| Formula | Symmetry | System | Method | Remark | Result | measured |
|---|---|---|---|---|---|---|
| Ga<sub>4</sub>S<sub>2</sub>SeTe | P3m1, No. 156 | (0001) biaxial strain, ε<sub>∥</sub> = +1.6%, ε<sub>⊥</sub> = 0 | HSE06@PBE | - | calculated band gap 0.85 eV | - |
| MgN<sub>4</sub>Si<sub>2</sub>Zn | P2<sub>1</sub>, No. 4 | uniaxial strain ∥ [100]: +1.6%, transverse dimensions constant | PBE0@PBE | - | calculated smallest direct gap 6.077 eV | - |
| Cu<sub>2</sub>O<sub>24</sub>P<sub>6</sub>TeTi<sub>3</sub> | R3, No. 146 | biaxially strained by +3% in the (0001) plane | DFT (PBEsol) | - | E(ε) − E(0) 13.88 meV/atom; ⟨σ<sub>∥</sub>⟩ (tension positive) 5.837 GPa | - |
| K<sub>2</sub>Si<sub>4</sub>O<sub>9</sub> (potassium tetrasilicate) | P-1, No. 2 | uniaxial strain ∥ [100]: -2.4%, transverse dimensions constant | DFT (PBEsol) | - | mean NN distance 1.745 Å; smallest first-neighbour distance of potassium 2.630 Å; first-shell K bond distance (max.) 3.059 Å | - |
| CoCuAl2 | P4/mmm | +3% uniaxial strain along [001] | DFT-LDA | - | mean atomic volume 11.7 Å³/atom | - |
| Cs<sub>3</sub>Nb<sub>2</sub>O<sub>9</sub>Ta | Cm, No. 8 | lattice parameters set to Rb<sub>3</sub>TaNb<sub>2</sub>O<sub>9</sub> values | DFT-LDA | - | electron effective mass 0.53 m_e | - |
| La6AlSb | P4/mmm | - | DFT (PBE) | - | density of electronic states g(E) within roughly 0.2 eV on either side of the Fermi level 1.404 states/eV per atom | - |
| YCl3 | P63/m | at 2 GPa | vdW-DF-C09 | - | electron effective mass 1.08 m_e | - |
| Na<sub>2</sub>NbO<sub>6</sub>Ta | R-3, No. 148 | [0001] axis strained uniaxially by -1% | DFT (PBE) | - | average strain perpendicular to the loading direction 0.257 % | - |
| LiBiHfTiO6 | F-43m | at 3 GPa | DFT (PBEsol) | - | mean atomic volume 12.1 Å³/atom | - |
| NiRuSiSn | Pmn2<sub>1</sub>, No. 31 | - | DFT (PBE) | - | calculated band gap 0.00 eV | - |
| AgFeOTe | R3m, No. 160 | - | SCAN | not the ground state | net spin moment 1.03 μB/atom | - |
| C<sub>3</sub>MoTa<sub>2</sub> | I4/mmm, No. 139 | - | DFT (PBE) | - | formation energy -0.40 eV per atom | - |
| MoS<sub>2</sub> (molybdenum disulphide) | - | ultrathin sheet, uniaxially strained in-plane by +1.6%, normal to a shortest lattice vector, remaining dimensions unchanged | non-SCC DFTB+LJ (tight binding) | without LO-TO splitting | highest phonon wavenumber at q = 0 (without LO–TO splitting) 720 cm-1 | - |
| CdHgSTe | P3m1, No. 156 | [0001] axis strained uniaxially by +1.2% | DFT (PBEsol) | - | E(ε) − E(0) 0.732 meV/atom; stress along the uniaxial loading direction (positive for tension) 0.721 GPa | - |
| B<sub>4</sub>Hf<sub>5</sub>N | R-3m, No. 166 | - | MACE-MPA-0 (machine-learned potential) | - | bulk modulus B<sub>0</sub> 180 GPa | - |
| ZrSiO<sub>4</sub> (zirconium silicate) | F-43m, No. 216 | - | PET-OMat-S (machine-learned potential) | - | mean atomic volume 23.8 Å³/atom | ZrSiO4 (I41/amd): volume = 10.91 Å³/atom (diffraction) |
| Ba3ZrTi2O9 | P4/mmm | - | r2SCAN meta-GGA | - | formation energy -3.45 eV per atom | - |
| Rb2ZrWCl6 | P-3m1 | - | DFT (PBEsol) | - | hole conductivity effective mass (directional harmonic mean) 0.306 m_e | - |
| Co<sub>3</sub>NiSi<sub>8</sub> | Cmmm, No. 65 | at 4 gigapascals | rSCAN | - | density of electronic states g(E) within roughly 0.4 eV on either side of the Fermi level 0.255 states/eV per atom | - |
| Bi<sub>2</sub>Ge<sub>2</sub>Te<sub>5</sub> | Cm, No. 8 | - | DFT (PBE) | doubtful: the gap is so narrow that the bands may be inverted | electron effective mass 0.10 m_e | - |
| NaNbS2 | P63/mmc | -0.75% biaxial strain in the (0001) plane | DFT (PBE) | - | E(ε) − E(0) 1.440 meV/atom; ⟨σ<sub>∥</sub>⟩ (tension positive) -1.483 GPa | - |
| F<sub>4</sub>FeMn | Cmmm, No. 65 | - | LDA+U | - | maximum local spin moment 4.529 Bohr magnetons | - |
| CoAl (cobalt aluminide) | P2<sub>1</sub>3, No. 198 | biaxially strained by +3% in the (111) plane | DFT (PBEsol) | - | mean atomic volume 12.2 Å³/atom | - |
| CCrNb | P3m1, No. 156 | - | DFT (PBE) | - | formation energy -0.26 eV per atom | - |
| Al2AsSb | R3m | - | DFT (PBEsol) | - | C13 33.10 GPa; C33 120.5 GPa; C44 28.83 GPa | - |
| CdO (cadmium oxide) | P4<sub>2</sub>/mnm, No. 136 | - | DFT (PBEsol) | - | mass per unit volume 6.260 g/cm³; mean NN distance 2.166 Å; lattice parameter along the a axis 6.117 Å; c-axis length 3.641 Å; average Cd-site bond length (4 nearest neighbors) 2.198 Å | CdO (Fm-3m): density = 8.15 g/cm³ (293 K, crystalline) |
| Hg<sub>3</sub>STe<sub>2</sub> | P3m1, No. 156 | [0001] axis strained uniaxially by +0.75% | DFT (PBEsol) | - | calculated band gap 0.00 eV | - |
| GeN<sub>8</sub>Si<sub>4</sub>Zr | I-4, No. 82 | biaxially strained by -1.6% in the (001) plane | DFT (PBE) | - | E(ε) − E(0) 3.908 meV/atom; ⟨σ<sub>∥</sub>⟩ (tension positive) -3.561 GPa | - |
| ordered Cd<sub>0.5</sub>Zn<sub>0.5</sub>S | P3m1, No. 156 | biaxially strained by +2% in the (0001) plane | PBE+U | - | electron effective mass 0.16 m_e | - |
| ZnNi2O4 | Fd-3m | - | HSE06 hybrid DFT | - | calculated band gap 0.00 eV | - |
| Ca<sub>2</sub>O<sub>6</sub>TiZr | Pmm2, No. 25 | - | r2SCAN meta-GGA | doubtful | hole conductivity effective mass (directional harmonic mean) 1.753 m_e | - |